First-principles data

Task: estimate the r2SCAN result for CaZnAl [Pnma].
Answer: V/N 21 A^3/atom

Q: What does r2SCAN give for Zr2SiC [P6_3/mmc, no. 194]?
A: The V/N is 16 A^3/atom.

Q: What does r2SCAN+U give for V2ThO7 [R-3m, no. 166]?
A: The V/N is 23 A^3/atom.
Measurements on V2ThO7 (Pna21) find a volume of 14.23 Å³/atom (293 K, diffraction).

Q: What does r2SCAN+rVV10 give for B3Se2S3I4 [Pm, no. 6] (no spin)?
A: The V/N is 30 A^3/atom.

Task: estimate the r2SCAN result for Ir2ZrH7 [C2, no. 5].
Answer: V/N 10 A^3/atom

Q: What does r2SCAN+rVV10 give for α-germanium(II) selenide [Pnma, no. 62]?
A: The V/N is 24 A^3/atom.
In experiments on it, the volume is 22.91 Å³/atom (diffraction).

Task: estimate the PBE result for yttrium digermanate [C2/m, no. 12].
Answer: V/N 14 A^3/atom
Measurements on Y2Ge2O7 (P43212) find a volume of 13.01 Å³/atom (295 K, diffraction).

Task: estimate the r2SCAN result for MnNbP [P-62m, no. 189].
Answer: V/N 14 A^3/atom

Task: estimate the r2SCAN result for FeLi2O2 [Immm, no. 71].
Answer: V/N 10 A^3/atom

Task: estimate the r2SCAN result for MnRb4Se3 [Cc, no. 9].
Answer: V/N 43 A^3/atom

Task: estimate the PBE result for Pb2LiCs [Fd-3m, no. 227].
Answer: V/N 41 A^3/atom

Q: What does r2SCAN give for Au3CaSi2 [P6/mmm, no. 191]?
A: The V/N is 19 A^3/atom.